First-principles data

## GaAlN2 in P3m1, no. 156, -1.5% (0001) biaxial strain
HSE06@PBE results
calculated VBM–CBM gap: 4.3 eV

## rutile HfO2, (001) biaxial strain, ε∥ = +1.6%, ε⊥ = 0
PBEsol results
nearest-neighbor distance averaged over all atoms: 2.090 Å
smallest first-neighbour distance of oxygen: 2.090 Å
longest O bond length in the first coordination shell: 2.110 Å

## CoNiAu2Sn4 in P2/m, no. 10, +1% (100) biaxial strain
PBEsol results
density of states within about 0.2 eV of the Fermi energy: 0.489 states/eV per atom
strain energy per atom: 2.238 meV/atom
average in-plane stress (σxx + σyy)/2 (tensile > 0): 1.908 GPa

## PtHg2GaPb2 in R-3m
r2SCAN results
density of states within about 0.2 eV of the Fermi energy: 0.360 states/eV per atom

## rutile SnO2
r2SCAN results
average volume per atom: 12 Å³ per atom
experiment: volume 11.92 Å³/atom (diffraction)

## C15 Laves phase BaPd2 in Fd-3m, +2.4% biaxial strain in the (001) plane, other dimensions held
r2SCAN results
strain energy per atom: 11.98 meV/atom
average in-plane stress (σxx + σyy)/2 (tensile > 0): 3.660 GPa

## LaCoZn in Pnma, no. 62
PBE results
average volume per atom: 19 Å³ per atom

## Cd4S3Se in P-43m, no. 215
LDA+SOC results
hole effective mass (harmonic mean over directions): 0.170 m_0